How well do first-principles methods describe C10H7F2MnO2 (P-1)?

Volume
- calculated, r2SCAN+rVV10: 10.2 Å³/atom
- lab: 10.77 Å³/atom (113 K, diffraction)